Task: estimate the SevenNet-0 (machine-learned potential) result for antiperovskite Cr3GaN (Pm-3m) (-3.6% biaxial strain in the (001) plane, other dimensions held).
Answer: min. optical phonon freq. at Γ (imag. as negative) -56.09 cm⁻¹

Task: estimate the DFT-LDA result for ScCu2InO4 (P-3m1) (+3% biaxial strain in the (0001) plane).
Answer: cell volume per atom 13.2 Å3/atom

Q: What does optB88-vdW give for CoRu (R-3m) (remark: not the ground state)?
A: The density of states N(E) averaged over approximately EF ± 0.2 eV is 1.477 states/eV per atom and the Fermi velocity averaged over the Fermi surface is 3.917 10⁵ m/s.

Task: estimate the r²SCAN+rVV10 result for NbLaBa2O6 (C2/m).
Answer: computed E_gap 3.57 eV

Q: What does DFT (PBEsol) give for ZrCo2Si2 (I4/mmm)?
A: The cell volume per atom is 13.2 Å3/atom.

Q: What does MACE-MPA-0 (machine-learned potential) give for MoCd2C2 (Imm2) (remark: without LO-TO splitting)?
A: The maximum zone-center phonon frequency (no LO-TO splitting) is 546 cm⁻¹.

Q: What does r2SCAN meta-GGA give for AgCu (Pm-3m)?
A: The computed E_gap is 0.00 eV.

Q: What does PET-OMat-S (machine-learned potential) give for Ge2As2Te5 (P-3m1) (P-3m1 order with 0% unlike pairs) (remark: doubtful: it includes the strain energy of another functional's geometry)?
A: The total energy minus that of the P-3m1 configuration in which 29% of pairs are unlike is 26.57 meV/atom.

Q: What does DFT-LDA give for PbSnBr4 (P2/m)?
A: The conduction-band effective mass is 0.37 m0.

Q: What does PET-OMat-S (machine-learned potential) give for aluminum nitride (-2.25% uniaxial strain along [11-20])?
A: The strain-induced change in total energy is 5.693 meV/atom and the σ (uniaxial, tension positive) is -7.667 GPa.

Q: What does DFT (PBE) give for 2H-silver indium oxide (P63/mmc) (-3% biaxial strain in the (0001) plane)?
A: The computed E_gap is 0.24 eV.
Experimentally, unstrained AgInO2 (3-layer polytype, R-3m) has a band gap of 2.05 eV (powder, diffuse reflectance).

Q: What does DFT (PBE) give for FeCo2 (I4/mmm)?
A: The magnetic moment per atom is 1.92 Bohr magnetons per atom.

Task: estimate the PET-OMat-S (machine-learned potential) result for AgHgPd2 (C2/m).
Answer: G_VRH 33.55 GPa, aggregate Young's modulus Y (VRH) 91.80 GPa, VRH Poisson's ratio 0.368, aggregate compressional wave velocity VP 3.583 km/s, aggregate shear-wave velocity VS 1.638 km/s and θD^el 212.5 K

Task: estimate the DFT-LDA result for ZnMgSe2 (R-3m) (remark: doubtful: the cell is unstable against strain in DFT).
Answer: G_VRH 46.40 GPa, aggregate Young's modulus Y (VRH) 116.1 GPa, elastic modulus C11 138.9 GPa, elastic modulus C12 48.79 GPa, elastic modulus C13 46.31 GPa and elastic modulus C33 139.6 GPa

Q: What does DFT (PBEsol) give for Sn2Ag (Fm-3m) (on the lattice of IrSn2)?
A: The mean nearest-neighbour (NN) spacing is 2.749 Å and the ⟨dNN⟩ (Ag site, 8-fold coordination) is 2.749 Å.

Task: estimate the LAK result for Cs2SeBr3I3 (R3m) (remark: doubtful: it includes the strain energy of another functional's geometry).
Answer: E_f -1.09 eV/atom